Simulation summary

At the CHGNet 0.3.0 (machine-learned potential) level, L10 NiFe (-0.75% uniaxial strain parallel to [001]) shows an elastic strain energy of 0.082 meV atom⁻¹ and a uniaxial normal stress (compression negative) of -0.255 GPa. According to HSE06@PBE, CaAl2HfO6 (Imm2) (-1.2% uniaxial strain along [100]) has a computed energy gap of 6.15 eV. As measured, Mo0.5W0.5Se2 (monolayer, P63/mmc) has an optical gap of 1.65 eV (monolayer, 12 K, photoluminescence). According to rev-vdW-DF2, WMoSe4 (P-6m2) (remark: doubtful) has a computed energy gap of 0.88 eV. According to DFT-PBE, Cd2InAl3O8 (No. 8) (under biaxial strain of +3% in the (001) plane) has a computed lowest direct band-gap energy E_dir of 1.057 eV. According to DFT (LDA), Sr2ZrSnO6 (I4/m) (-1.6% uniaxial strain along [001]) has a computed energy gap of 4.13 eV. At the DFT-PBEsol level, Na5YSe2S2 (No. 4) shows an E_f of -1.27 eV atom⁻¹. At the HSEsol level, Al2InGaO6 (No. 187) shows a computed energy gap of 3.49 eV. At the DFT-r2SCAN level, PbHgSSe (No. 123) shows an E_f of -0.36 eV atom⁻¹. According to PBE+U, Sr3MgNi4O8 (No. 47) has an a-axis lattice constant of 3.273 Å, a unit-cell parameter b of 4.061 Å and a lattice constant c of 15.71 Å. At the MACE-MPA-0 (machine-learned potential) level, MnFePtCo (No. 99) shows a B0 of 183 GPa. According to PET-OMat-S (machine-learned potential), TaWN2 (Pmm2) (+2% biaxial strain in the (010) plane) (remark: without LO-TO splitting) has a highest Γ-point phonon frequency of 554 cm-1. According to DFT-PBE, Pt2GeSi (No. 26) has an average volume per atom of 16.2 Å³/atom. According to DFT-PBEsol, In4N3As (Amm2) has a computed energy gap of 0.00 eV. At the DFT-PBEsol level, ZrBeSi (No. 194) (under biaxial strain of +1.5% in the (10-10) plane) (remark: without LO-TO splitting) shows a highest Γ-point phonon frequency of 672 cm-1. At the Tersoff (force field) level, SiGe (R3m) (-3% biaxial strain in the (11-20) plane) shows an average volume per atom of 20.4 Å³/atom. At the DFT-PBE level, cerussite (PbCO3) (under biaxial strain of +1% in the (001) plane) shows a maximum distance from Pb to its first-shell neighbors of 2.832 Å and a lattice strain Δd/d0 of the (001) planes of -1.065 %. In experiments on AlP (F-43m), the Vickers hardness is 9.4 GPa (zincblende) and the Debye temperature is 687 K (300 K). According to GFN1-xTB (tight binding), zinc-blende AlP (F-43m) has an empirically predicted hardness HV of 5.719 GPa, a polycrystalline longitudinal sound velocity of 7.318 km s⁻¹, a transverse sound velocity vt of the polycrystalline aggregate of 4.114 km s⁻¹ and an elastic Debye temperature θD of 490.1 K. According to PBE+U, Tl2InCrF6 (No. 225) has a largest single-site spin moment (m_max) of 2.950 μ_B. According to SevenNet-l3i5 (machine-learned potential), ScLaTiAlO6 (No. 146) has a lowest zone-centre optic mode frequency (negative when imaginary) of 114.7 cm-1. According to DFT (LDA), TiNiCuCd (No. 99) has a mean density of states in a window of roughly ±0.2 eV centred on EF of 0.490 states/eV per atom and an average electron speed at the Fermi level of 4.112 10⁵ m/s. According to DFT-r2SCAN, Ni2PdCuSn4 (No. 10) has a mean density of states in a window of roughly ±0.2 eV centred on EF of 0.440 states/eV per atom. At the HSE06@PBE level, Zn2HfSiO6 (No. 146) shows a computed energy gap of 5.40 eV. According to PBE0, Y2ScGaO6 (No. 146) has a computed energy gap of 6.63 eV. According to LAK, TaNbN (No. 8) (under biaxial strain of +1.5% in the (001) plane) has a computed energy gap of 0.00 eV. According to MACE-MPA-0+D3(BJ) (machine-learned potential), In4AlN5 (C2/m) (+2% biaxial strain in the (001) plane) has an elastic strain energy of 10.12 meV atom⁻¹ and an avg. in-plane stress (+ = tension) of 6.588 GPa. At the DFT (LDA) level, HgCd2S2Se (No. 156) shows a C44 of 14.08 GPa. According to PBE+D3(BJ), Mo2SSe2Te (No. 11) (under biaxial strain of +2.4% in the (001) plane) has an average volume per atom of 21.3 Å³/atom. According to DFT-PBEsol, TaNbP2 (Pmm2) (+3.6% shear strain between [001] and [010]) has a mean density of states in a window of roughly ±0.2 eV centred on EF of 0.185 states/eV per atom, an elastic strain energy of 13.07 meV atom⁻¹ and a shear stress σs of 7.454 GPa. According to PET-OMat-S (machine-learned potential), CdZn2S3 (No. 156) (-3.6% uniaxial strain parallel to [1-100]) has an average volume per atom of 21.8 Å³/atom. At the LAK level, AgCu4Al5 (No. 12) (remark: doubtful: it includes the strain energy of another functional's geometry) shows an E_f of -0.11 eV atom⁻¹. According to MACE-MPA-0 (machine-learned potential), a two-dimensional crystal of PdTe2 (+1% in-plane biaxial strain) (remark: without LO-TO splitting) has a highest Γ-point phonon frequency of 205 cm-1. In the lab, SnSe (Fm-3m) shows a = 6.02 Å (cF8). In the lab, SnSe (Pnma) shows a density of 6.13 g/cm³. According to DFT-PBEsol, NaCl-type SnSe has an a-axis lattice constant of 5.938 Å, a theoretical density of 6.272 g/cc, a mean NN distance of 2.969 Å, a minimum distance from Sn to its nearest neighbors of 2.969 Å and a maximum distance from Sn to its first-shell neighbors of 2.969 Å.